First-principles data

1. hexagonal diamond Si (P63/mmc), (11-20) surface, 9.6 Å film, hydrogen-capped: HSE06@PBE calculated VBM–CBM gap 2.0 eV; vs expt.: bulk Si (4H, P63/mmc): optical gap 1.2 eV (single crystal)
2. HfZrSi2O8 (I-4m2): DFT-PBEsol calculated VBM–CBM gap 4.8 eV
3. GaAlN2 (Cm), (010) surface, 7.9 Å film: HSE06@PBE calculated VBM–CBM gap 3.5 eV
4. InAl4As3Sb2 (Cm): DFT-PBE calculated VBM–CBM gap 0.5 eV
5. Cs2Au2I3Cl3 (Fmm2): DFT-HSE06 calculated VBM–CBM gap 1.7 eV
6. CdMgTe2 (P3m1): DFT-PBEsol calculated VBM–CBM gap 1.3 eV
7. monoclinic InSe (C2/m): HSE06@PBE calculated VBM–CBM gap 1.0 eV; vs expt.: InSe (phase not stated): band gap 1.25 eV
8. InBSb2 (P3m1), (11-20) surface, 6.1 Å film: DFT-PBEsol calculated VBM–CBM gap 0.0 eV
9. KFe2As2 (I4/mmm), (101) surface, 7.1-Å-thick slab: DFT-r2SCAN calculated VBM–CBM gap 0.0 eV; vs expt.: bulk KFe2As2 (I4/mmm): band gap 0 eV (a metal, no gap)
10. InGa2P3 (Imm2), (010) surface, 11.8-Å-thick slab: DFT-PBEsol calculated VBM–CBM gap 0.8 eV
11. AgCuAl2 (R3m), (11-20) surface, 7.2-Å-thick slab: DFT-PBE calculated VBM–CBM gap 0.0 eV
12. FeSb2 (Pnnm): DFT-r2SCAN (remark: doubtful: the gap is so narrow that the bands may be crossed or inverted) calculated VBM–CBM gap 0.1 eV; vs expt.: band gap 0.03 eV (marcasite, single crystal, electrical resistivity)
13. CdZnTe2 (R3m), (11-20) surface, 8.8 Å film: DFT-PBEsol calculated VBM–CBM gap 1.6 eV
14. K2S3 (Cmc21), (100) surface, 14.7-Å-thick slab: PBE0@PBE calculated VBM–CBM gap 3.1 eV
15. SrMgSeTe (R3m), (11-20) surface, 6.5 Å film: DFT-HSE06 calculated VBM–CBM gap 2.5 eV
16. W (Im-3m), (110) surface, 17.9 Å film: DFT-PBE calculated VBM–CBM gap 0.0 eV; vs expt.: bulk W (Im-3m): band gap 0 eV (a metal, no gap)